DFT results

3C-gallium monophosphide; DFT-r2SCAN; theoretical band gap Eg: 1.85 eV [experiment: band gap 2.25 eV (zincblende, indirect)]
MnCo2O4 (space group I41/amd); DFT (LDA); net magnetization: 0.00 μ_B/atom [experiment: MnCo2O4 (spinel, Fd-3m): saturation moment per atom 0.0057 μB]
KH₂PO₃S (space group Cm), under biaxial strain of +3% in the (100) plane, other dimensions fixed; DFT-PBE (remark: doubtful); hole effective mass (harmonic mean over directions): 8.568 m₀
BaSrTa2O6 (space group P4/mmm), +1.6% uniaxial strain along [100]; RPBE (remark: doubtful: it includes the strain energy of another functional's geometry); energy relative to the unstrained structure: -4.051 meV/atom
yttrium monoaluminate (space group I4/mcm); DFT-PBE (remark: without LO-TO splitting); highest phonon wavenumber at q = 0 (without LO–TO splitting): 768 cm^-1
chromium(III) nitride (space group I4/mmm); CHGNet 0.3.0 (machine-learned potential); bulk modulus K: 158 GPa [experiment: CrN (Pnma): bulk modulus 262 GPa (powder, 295 K, synchrotron XRD in a diamond-anvil cell)]
Li₂NiO₂F (space group C2/m); DFT-r2SCAN; net magnetization: 0.17 μ_B/atom
ordered Al₀.₇₅Ga₀.₂₅Sb (space group P4̄3m); mBJ; theoretical minimum direct energy gap: 1.288 eV
CsGaF₄ (space group I4̄m2); DFT (LDA) (remark: without LO-TO splitting); highest phonon wavenumber at q = 0 (without LO–TO splitting): 618 cm^-1
In3AlP4 (space group P-4m2), on the lattice of Ga3AlP4; DFT-PBEsol (remark: without LO-TO splitting); highest phonon wavenumber at q = 0 (without LO–TO splitting): 530 cm^-1
RuFe₃Si₄ (space group R3), (0001) plane strained biaxially by -0.5%; PET-OMat-S (machine-learned potential) (remark: without LO-TO splitting); highest phonon wavenumber at q = 0 (without LO–TO splitting): 457 cm^-1
SnSi₅Ge₆ (space group P3m1), (0001) plane strained biaxially by +3%; DFT-HSE06; theoretical band gap Eg: 0.00 eV
VHfTaC₃ (space group P3m1), (0001) plane strained biaxially by +1%; DFT-PBE; electronic density of states near the Fermi level (within about 0.4 eV): 0.338 states/eV per atom; energy relative to the unstrained structure: 3.744 meV/atom; mean in-plane stress (negative in compression): 5.607 GPa
BaSrTi2O6 (space group Fm-3m); DFT-PBE; lattice parameter a: 7.969 Å; density: 5.470 g/cm^3; mean distance to the closest neighbouring atom: 2.157 Å
BaSrHf₂O₆ (space group P4/mmm); SCAN (remark: doubtful: it includes the strain energy of another functional's geometry); formation energy from the elements: -3.75 eV/atom
alpha-gallium sesquioxide, under uniaxial strain of +2% in the [0001] direction; HSE06@PBE; theoretical band gap Eg: 4.29 eV [experiment: unstrained Ga2O3 (α, corundum, R-3c): band gap 5.1 eV]
cubic perovskite barium bismuth oxide; vdW-DF2; formation energy from the elements: -2.05 eV/atom
MgZnSiO₄ (space group C2/m), under uniaxial strain of -1% in the [010] direction; DFT-r2SCAN; volume per atom: 10.5 Å³ per atom
dilithium manganese silicate (space group Fmm2), (100) plane strained biaxially by -0.5%; DFT-PBEsol; volume per atom: 10.3 Å³ per atom [experiment: unstrained Li2MnSiO4 (Pmn21): volume 10.52 Å³/atom (295 K, diffraction)]
TiNbRu2 (space group P4/mmm); AM05; electronic density of states near the Fermi level (within about 0.2 eV): 0.754 states/eV per atom; mean Fermi speed: 3.531 10⁵ m/s
In₂CS (space group P3m1); PBE+D3(BJ); volume per atom: 21.1 Å³ per atom
W₅Ge₃ (space group P6₃/mcm), (101̄0) plane strained biaxially by +1%; DFT-PBEsol; volume per atom: 15.3 Å³ per atom
ordered W₀.₅Mo₀.₅N (space group P3m1), (101̄0) plane strained biaxially by -1.5%; DFT-PBEsol; volume per atom: 9.7 Å³ per atom
LiBPbO₄ (space group I4̄); DFT-PBE; hole effective mass (harmonic mean over directions): 2.761 m₀; arithmetic mean of the Voigt and Reuss shear moduli: 34.08 GPa; isotropic Young's modulus in the Voigt–Reuss–Hill (VRH) scheme: 88.28 GPa; single-crystal elastic constant C11: 124.8 GPa; single-crystal elastic constant C12: 44.54 GPa
ScInGa2O6 (space group R3); DFT-PBEsol; theoretical minimum direct energy gap: 2.561 eV
magnesium carbodiimide (space group R3̄m); HSE06@PBE; theoretical minimum direct energy gap: 5.865 eV
In₃Ga₃N₄Sb₂ (space group Cm); DFT-PBEsol; formation energy from the elements: 0.00 eV/atom
NbMoS₃Se, nanosheet, -0.75% uniaxial strain along the shortest lattice vector; GFN1-xTB (tight binding); electronic density of states near the Fermi level (within about 0.2 eV): 0.810 states/eV per atom; energy relative to the unstrained structure: 0.277 meV/atom; σ2D (uniaxial, tensile positive): -0.501 N/m
CuSbCl₂I₂ (space group P3m1), at 3 GPa; r2SCAN+D4; electronic density of states near the Fermi level (within about 0.2 eV): 0.555 states/eV per atom
GST-124, nanosheet; DFT (LDA) (remark: doubtful); E_vac − E_VBM: 5.35 eV
AlH3 (space group R-3c), -1% uniaxial strain along [0001]; PET-OMAD-S (machine-learned potential); volume per atom: 8.0 Å³ per atom [experiment: unstrained AlH3 (Pnnm): volume 9.52 Å³/atom (293 K, diffraction)]
bcc Fe (space group Im-3m), +2.25% uniaxial strain along [110]; DFT-PBEsol; N(EF): 0.962 states/eV per atom; mean Fermi speed: 4.087 10⁵ m/s; near-EF spin polarization: 50.58 %; largest local magnetic moment (spin contribution): 2.181 μ_B; uniaxial stress (tension positive): 5.827 GPa [experiment: unstrained Fe (bcc, Im-3m): ordered moment 2.2 μB (for Fe, 0 K, neutron diffraction)]